Calculated properties

| Compound | Space group | Functional | Cell volume per atom [Å³/atom] | lab value |
|---|---|---|---|---|
| ReSTe | R3m | PBE+D3(BJ) | 19.3 | ReSTe (F-43m): volume 21.19 Å³/atom (diffraction) |
| AlCdInO₄ | R3m | r2SCAN | 12.2 | - |
| LaYAl₂O₆ | P3̄m1 | MACE-MPA-0 (machine-learned potential) | 12.9 | - |
| LaMnAsBi | I4/mmm | PBE | 24.7 | - |